Simulation summary

[HSE06@PBE] cubic zinc sulfide, +2% biaxial strain in the (001) plane, other dimensions held: calculated smallest direct gap = 3.142 eV [experimental value: unstrained ZnS (zincblende, F-43m): band gap = 3.68 eV (300 K)]
[HSE06@PBE] LiPSr (P6_3/mmc): calculated smallest direct gap = 2.269 eV
[GGA-PBEsol] rocksalt barium sulfide (Fm-3m), -2.4% biaxial strain in the (110) plane, other dimensions held: calculated smallest direct gap = 1.930 eV [experimental value: unstrained BaS (NaCl structure, Fm-3m): smallest direct gap = 3.94 eV (2 K, at X)]
[HSE06@PBE] gold(I) sulfide (Au2S) (Pn-3m): calculated smallest direct gap = 2.568 eV
[HSE] zincblende beryllium selenide: calculated smallest direct gap = 5.490 eV [experimental value: smallest direct gap = 5.5 eV (zincblende, direct gap at zone centre)]
[HSE06@PBE] tetragonal silver gallium sulfide: calculated smallest direct gap = 2.161 eV [experimental value: band gap = 2.55 eV (chalcopyrite)]
[HSE06@PBE] PtRb2Si2 (P-3m1): calculated smallest direct gap = 0.481 eV
[HSE06@PBE] CuPt-type GaInP2: calculated smallest direct gap = 1.444 eV [experimental value: band gap = 1.85 eV (CuPt-ordered, 298 K, ordered alloy, smallest gap observed)]
[HSE06@PBE] tetragonal zinc fluoride: calculated smallest direct gap = 6.111 eV [experimental value: band gap = 7.0 eV]
[B3PW91] AgBaSb (P6_3/mmc): calculated smallest direct gap = 1.313 eV
[GGA-PBEsol] InAl2N3 (P-3m1): calculated smallest direct gap = 2.925 eV
[HSE06@PBE] rock-salt RbCl (Fm-3m), at 0.5 GPa: calculated smallest direct gap = 6.430 eV [experimental value: RbCl (Fm-3m) at ambient pressure: band gap = 8.5 eV]